DFT results

Crystal & Symmetry & System & experiment & Theory & Remark & Result \\
\hline
LaSr2NbO6 & P4/mmm & - & - & DFT-r2SCAN & - & formation energy per atom -2.98 eV atom⁻¹ \\
MnNaAs & P4/nmm & - & volume = 20.87 Å³/atom (diffraction) & MACE-MPA-0 (machine-learned potential) & - & mean atomic volume 19.5 Å^3/atom \\
L12 PtFe3 & Pm-3m & under biaxial strain of -1.2% in the (001) plane & unstrained PtFe3 (Pm-3m): volume = 12.97 Å³/atom (diffraction) & MACE-MPA-0 (machine-learned potential) & - & mean atomic volume 13.0 Å^3/atom \\
ordered In0.5Ga0.5P0.75As0.25 & Pmm2 & - & - & PET-MAD-S 1.6 (machine-learned potential) & - & formation energy per atom -0.41 eV atom⁻¹ \\
Ge3Si3N8 & R-3m & - & - & PET-OMAD-S (machine-learned potential) & without LO-TO splitting & highest-frequency Γ mode without LO–TO splitting 899 cm^-1 \\
MoSeTe & R3m & under biaxial strain of +1% in the (0001) plane & - & GW (G0W0 from PBE) & - & theoretical direct band gap 1.614 eV \\
H & Cmmm & +0.75% [010]/[100] shear strain & - & r2SCAN+D3(BJ) & doubtful & conduction-band effective mass 0.78 m₀ \\
TeMoN2Br2 & P-6m2 & - & - & LAK & doubtful & magnetization M 0.10 μB per atom \\
Si5Ge7 & Cm & - & - & DFT-r2SCAN & doubtful & conduction-band effective mass 0.29 m₀ \\
W3V & Cmmm & +2.4% biaxial strain in (010), no Poisson relaxation & - & PET-OMAD-S (machine-learned potential) & - & lowest optical-branch frequency at the BZ center (negative for an imaginary mode) 84.35 cm^-1 \\
Fe9Ca2Sr2O17 & C2 & - & - & PBE+U & - & formation energy per atom -2.12 eV atom⁻¹ \\
ordered Mg0.5Zn0.5O & Cm & under biaxial strain of +1% in the (010) plane & - & DFT-PBEsol & - & conduction-band effective mass 0.26 m₀ \\
PbCdS2 & P-4m2 & - & - & DFT-r2SCAN & - & lowest optical-branch frequency at the BZ center (negative for an imaginary mode) 39.06 cm^-1 \\
PbSnSe2 & R-3m & - & - & DFT-PBEsol & - & unit-cell edge length a 4.260 Å; unit cell dimension c 20.89 Å; theoretical density 7.343 g/cm3; average nearest-neighbor distance 2.997 Å; smallest first-neighbour distance of tin 2.980 Å; maximum first-shell bond length around tin 2.980 Å \\
Hf3Nb2C5 & R-3m & - & - & DFT (LDA) & - & unit-cell edge length a 3.195 Å; unit cell dimension c 39.11 Å; theoretical density 11.26 g/cm3; average nearest-neighbor distance 2.251 Å; smallest first-neighbour distance of niobium 2.224 Å; maximum first-shell bond length around niobium 2.242 Å \\
Li3As & P6/mmm & - & - & DFT-PBE & without LO-TO splitting & highest-frequency Γ mode without LO–TO splitting 497 cm^-1 \\